## rhombohedral Cs₄TlNbBr₁₂ (R-3m)
LDA results
remark: doubtful
hole eff. mass (directional harmonic avg.): 1.596 mₑ

## awaruite (Ni₃Fe)
TPSS results
mean density of states in a window of roughly ±0.2 eV centred on E_F: 0.724 states/eV per atom
⟨v_F⟩: 3.063 10⁵ m/s
electron spin polarization in an energy window around E_F: -58.77 %
largest local magnetic moment (spin contribution): 2.892 Bohr magnetons
measured: ordered moment = 2.97 μB (for Fe, neutron diffraction)

## cubic BaSrF₄ (Fd-3m)
PBEsol+D3(BJ) results
remark: doubtful: it includes the strain energy of another functional's geometry
E_form: -3.9 eV atom⁻¹

## rhombohedral In₃Ga₂N₂As₃ (R3m)
SevenNet-0 (machine-learned potential) results
remark: without LO-TO splitting
top zone-centre optical mode: 495 cm^-1

## trigonal Al₄Te₂SeS (P3m1), at 0.5 GPa
HSE06@PBE results
computed minimum direct band gap: 1.899 eV

## stannite-type Cu₂HgSnSe₄
HSE06 results
computed electronic band gap: 0.3 eV
measured: band gap = 0.17 eV (stannite, 300 K, direct)

## Sb₂SeTe₂, 2D sheet, +3% uniaxial strain along a shortest lattice vector
r2SCAN results
computed minimum direct band gap: 0.943 eV

## triclinic NbMo₃ (P-1)
PBE results
remark: doubtful: it includes the strain energy of another functional's geometry
E − E(P2/m ordering): -7.152 meV per atom

## ThCr2Si2-type BaCo₂As₂ (I4/mmm)
PBE results
electronic DOS g(E_F): 0.708 states/eV per atom
electron spin polarization in an energy window around E_F: 25.99 %
largest local magnetic moment (spin contribution): 0.481 Bohr magnetons

## trigonal Sc₃InAl₂N₆ (P3m1), at 8 GPa
HSEsol results
computed minimum direct band gap: 2.430 eV

## cubic CsRbSnI₆ (F-43m)
PBEsol results
a-axis lattice constant: 11.51 Å
ρ_calc: 4.784 g cm⁻³
mean nearest-neighbour distance: 3.136 Å
min. I–1NN distance: 2.869 Å
longest I–X distance (X = first-shell neighbor): 2.869 Å

## rhombohedral K₄ZnPAs (R3m)
PBEsol results
mean atomic volume: 34 Å³/atom

## FePtNi4 (P3m1), -1% biaxial strain in the (0001) plane
PBEsol results
a-axis lattice constant: 2.535 Å
unit cell dimension c: 12.33 Å
ρ_calc: 11.76 g cm⁻³
mean nearest-neighbour distance: 2.459 Å
min. Ni–1NN distance: 2.436 Å
longest Ni–X distance (X = first-shell neighbor): 2.675 Å

## B2 AuLu (Pm-3m)
r2SCAN+rVV10 results
remark: without LO-TO splitting
top zone-centre optical mode: 90 cm^-1

## fluorite-type PtGa₂
MACE-MPA-0 (machine-learned potential) results
mean atomic volume: 18 Å³/atom
measured: volume = 17.21 Å³/atom (diffraction)

## 1T-hafnium disulfide (P-3m1), -1.5% biaxial strain in the (0001) plane, other dimensions held
GLLB-SC results
computed minimum direct band gap: 2.588 eV